Simulation summary

HSE run on Al3 Re1 Rh2 [P4/mmm] finished: volume = 13.4 Å³ per atom
r²SCAN run on Y2Hf3TiIr4 [C222] finished: mean distance from Hf to its 4 nearest neighbours = 2.651 Å
r²SCAN run on chalcostibite CuSbS2 [Pnma], -0.5% uniaxial strain along [001] finished: lowest optical phonon at the zone centre (negative if imaginary) = 34.88 cm⁻¹, mean lattice thermal conductivity at 300 K = 3.250 W/(m K), mean lattice thermal conductivity at 300 K with a single isotope of each element = 3.260 W/(m K) [lab value: unstrained CuSbS2 (Pnma): thermal conductivity = 1.5 W/(m K) (300 K)]
HSE run on O1 P2 Zr2 [C2/m] (remark: doubtful: it includes the strain energy of another functional's geometry) finished: energy of formation = -1.79 eV per atom
optPBE-vdW run on Pb1 Sb4 Sn1 Zn2 [I-4], at 1.5 GPa finished: volume = 32.7 Å³ per atom
GGA-PBEsol run on Ba2TiSnSe6 [Fm-3m] finished: lowest optical phonon at the zone centre (negative if imaginary) = -89.59 cm⁻¹
DD-r2SCANH run on MgCN2 [R-3m], +2% uniaxial strain along [0001] finished: computed smallest direct gap = 7.366 eV
GGA-PBEsol run on Ba3 O1 S2 [P-3m1], +2.4% uniaxial strain along [1-100] finished: lowest optical phonon at the zone centre (negative if imaginary) = 25.01 cm⁻¹
TPSS run on F2 Hf1 Te1 [R3m] (remark: doubtful) finished: mean electron mass = 1.75 electron masses
GGA-PBEsol run on Li3SbO4 [P-43n] finished: bulk modulus = 61 GPa
HSE06+D3(BJ) run on S1 Se7 Zr4 [Cm] finished: energy of mixing from ZrS2 and ZrSe2 in the P63mc structure = 1.409 meV/atom
HSE run on Li2CdGeSe2Te2 [Fmm2], -1% biaxial strain in the (010) plane finished: lattice constant a = 8.314 Å, lattice constant b = 8.773 Å, lattice constant c = 11.98 Å, density = 4.652 g/cm³, mean distance to the nearest neighbour = 2.506 Å, shortest distance from Cd to its first shell of neighbours = 2.714 Å
HSE run on Ag1 As1 Cl6 Cs1 [C2], +1% uniaxial strain along [001] finished: computed band gap = 0.00 eV
GW (G0W0@PBE) run on β-sodium disulfide, +1% biaxial strain in the (0001) plane finished: computed band gap = 3.01 eV
GGA-PBEsol run on Co2 Dy1 Ti2 [I4/mmm], -0.75% uniaxial strain along [100] finished: mean transverse strain = 0.252 %
GGA-PBEsol run on As3 B6 P1 Sb2 [P3m1] finished: lowest optical phonon at the zone centre (negative if imaginary) = 65.41 cm⁻¹
WC run on Au2 Ti1 Zn1 [Fm-3m] (remark: doubtful: it includes the strain energy of another functional's geometry) finished: energy of formation = -0.38 eV per atom
GGA-PBEsol run on MgZnO2 [P-6m2], +1% biaxial strain in the (10-10) plane finished: volume = 11.3 Å³ per atom
DD-RSH-CAM run on CsLiPtF6 [P312] finished: computed band gap = 9.70 eV
GGA-PBEsol run on LaYSc2Au4Al4 [C2/m] finished: energy of formation = -0.78 eV per atom
r2SCAN+rVV10+SOC run on Cu1 Mg5 Y1 [P4/mmm] finished: computed band gap = 0.00 eV
LDA run on Se4 Sn1 Sr3 [Pm-3m] (remark: doubtful: the cell and its end members may not have kept one structure) finished: energy of mixing from SnSe and SrSe in the Fm-3m structure = 16.69 meV/atom
GGA-PBEsol run on B19 TiAu martensite finished: density of states within about 0.2 eV of the Fermi level = 0.975 states/eV per atom, mean Fermi velocity = 3.153 10⁵ m/s, spin polarisation near the Fermi level = 7.69 %, largest spin moment on one atom = 0.452 μB [lab value: ordered moment = 0.15 μB (for Ti, at 2 K, by neutron diffraction, on a polycrystal)]
TPSS run on Hf4N [Cmmm] finished: density of states within about 0.2 eV of the Fermi level = 0.474 states/eV per atom
GGA-PBEsol run on Al1 N3 Sc2 [Immm], at 6 GPa finished: longest distance from N to its first shell of neighbours = 2.211 Å, change in volume = -2.533 %
LDA (VWN) run on HP-LaPdSn finished: density of states within about 0.2 eV of the Fermi level = 0.311 states/eV per atom
GGA-PBEsol run on Ge1 Sn4 Te5 [I4], +2.25% shear strain between [100] and [001] finished: energy relative to the unstrained cell = 0.582 meV/atom, shear stress = 0.291 GPa
LDA run on Ag3 Zr2 [P4/nmm], +2% biaxial strain in the (100) plane, other dimensions held finished: density of states within about 0.2 eV of the Fermi level = 0.640 states/eV per atom
GGA-PBEsol run on LaAu5Zn [I-4m2] finished: resistivity at 300 K = 27.7 μΩ cm
GGA-PBEsol run on Ca1 Cd2 O4 Rb2 [C2/m] finished: computed smallest direct gap = 1.314 eV
r2SCAN+rVV10 run on Ge1 Se4 Sn3 [Pm], -2.25% uniaxial strain along [010], other dimensions held finished: energy relative to the unstrained cell = 3.445 meV/atom, uniaxial stress, positive in tension = -1.906 GPa
r²SCAN run on Al1 Pt1 Ti6 [Pm-3] finished: resistivity at 300 K = 99.4 μΩ cm